Simulation summary

formula  space group  system  functional  remark  result  measured
TeSe  P3121  -  r2SCAN+rVV10  -  bulk modulus B$_0$ 22 GPa  -
K$_3$Nb$_3$O$_6$(BO$_3$)$_2$  Pmc2$_1$, orthorhombic  -  DFT-HSE06  -  calculated energy band gap 3.9 eV  -
Ba2Nb2O7  Cmc21  -  DFT-PBEsol  -  bulk modulus B$_0$ 84 GPa  -
Y$_5$Ag$_2$Bi  I4/mcm, tetragonal  neutral bismuth-site vacancy, Bi-rich  DFT-r2SCAN  -  formation energy E$_f$ 3.8 eV  -
Cd2SiAs2Br2  P-4m2  (001) surface  r2SCAN+rVV10  -  ionization energy 5.9 eV  -
rock-salt YO  -  -  DFT-r2SCAN  -  ρ$_{calc}$ 6.32 g/cm³; E$_{hull}$ (compound itself excluded from the hull) 233 meV/atom; cohesive energy of the solid 6.47 eV per atom; density of states at the Fermi level 0.39 per eV per atom  -
ordered Fe$_3$Sn$_{0.5}$Si$_{0.5}$  P4/mmm, tetragonal  -  DFT-r2SCAN  -  V/N 13 Å^3/atom  -
ordered Zr$_{0.5}$Ti$_{0.5}$N  R$\bar{3}$m, rhombohedral  -  DFT-r2SCAN  -  V/N 11 Å^3/atom  -
RbLaSi$_2$Te$_2$O$_{12}$  P312, trigonal  -  r2SCAN+rVV10  -  calculated energy band gap 4.2 eV  -
ordered Mg$_{0.5}$Zn$_{0.5}$As$_2$  F222, orthorhombic  (133) slab  DFT-r2SCAN  may be polar  surface energy γ 0.6 J m⁻²  -
Li3SrCaPN4  P21/m  -  r2SCAN+U ΔSCF, scaled to measurement  in a strongly distorted host  estimated energy of the first Ce³⁺ 4f–5d absorption band 1.71 eV  -
Sc$_3$SiS$_2$  Immm, orthorhombic  -  DFT-r2SCAN  -  V/N 19 Å^3/atom  -
CdSb$_2$O$_6$  P321, trigonal  -  r2SCAN+rVV10  -  formation energy from the elements -1.6 eV per atom  -
LiAl$_{16}$Te$_8$S$_{16}$  Cm, monoclinic  (110) slab  DFT-r2SCAN  -  surface energy γ 0.4 J m⁻²  -
Ge$_4$Se$_7$F$_2$  C2, monoclinic  -  r2SCAN+rVV10  -  ρ$_{calc}$ 4.31 g/cm³; E$_{hull}$ (compound itself excluded from the hull) 35 meV/atom; cohesive energy of the solid 3.54 eV per atom  -
Eu$_4$Te$_3$  R$\bar{3}$m, rhombohedral  -  r2SCAN+rVV10  -  bulk modulus B$_0$ 30 GPa  -
SrGa$_2$O$_4$  Fd$\bar{3}$m, cubic  -  DFT-r2SCAN  -  calculated energy band gap 2.7 eV  SrGa2O4 (phase not stated): optical gap 4.7 eV (optical absorption)
NaCaSb  P-62m  -  r2SCAN+rVV10  -  magnetic moment 0.0 μB/atom  -
HfSnSe$_3$  Pnma, orthorhombic  (103) slab  r2SCAN+rVV10  -  surface energy γ 0.2 J m⁻²  -
Mg$_{15}$Hf$_{16}$ZrN$_{32}$  P$\bar{4}$m2, tetragonal  (001) slab  DFT-r2SCAN  -  surface energy γ 1.4 J m⁻²  -
half-Heusler TaFeSb  F$\bar{4}$3m, cubic  -  DFT-r2SCAN  -  magnetic moment 0.0 μB/atom  -
SmPaO$_4$  Fd$\bar{3}$m, cubic  -  DFT-r2SCAN  -  bulk modulus B$_0$ 201 GPa  -
BaHgTe$_2$  Pca2$_1$, orthorhombic  -  r2SCAN+rVV10  -  V/N 37 Å^3/atom  -
Na$_2$Ba$_2$(O$_2$)$_3$  C2/m, monoclinic  -  DFT-r2SCAN  -  magnetic moment 0.0 μB/atom  -
Hf$_3$TaFe$_8$  P3m1, trigonal  -  DFT-r2SCAN  -  V/N 14 Å^3/atom  -
CsScO$_2$  C2/c, monoclinic  -  r2SCAN+rVV10  -  formation energy from the elements -2.8 eV per atom  -
HgHf$_2$Zr$_2$N$_3$  P6$_3$/mmc, hexagonal  (10$\bar{1}$0) slab  DFT-r2SCAN  -  work function φ 3.3 eV  -
Mg(CN)$_2$  P$\bar{4}$3m, cubic  -  G₀W₀@r2SCAN  -  minimum direct band gap E$_g$ (G0W0 on r2SCAN) 11.32 eV; smallest vertical gap minus band gap by single-shot GW on r2SCAN orbitals 0.13 eV  -
CaLaAlSiN4  Pca21  -  PBEsol ΔSCF, scaled to measurement  -  estimated energy of the first Ce³⁺ 4f–5d absorption band 2.44 eV  -
ordered ZnTe$_{0.5}$S$_{0.5}$  I$\bar{4}$2d, tetragonal  -  DFT-HSE06  -  calculated energy band gap 2.6 eV  ZnTe0.5S0.5 (alloy): band gap 2.36 eV
Sc3V6C8  R-3c  -  DFT-r2SCAN  -  ρ$_{calc}$ 4.80 g/cm³; E$_{hull}$ (compound itself excluded from the hull) 97 meV/atom; cohesive energy of the solid 6.53 eV per atom; density of states at the Fermi level 0.28 per eV per atom  -
Mo$_2$GeC  P6$_3$/mmc, hexagonal  (0001) slab  DFT-r2SCAN  -  work function φ 5.0 eV  -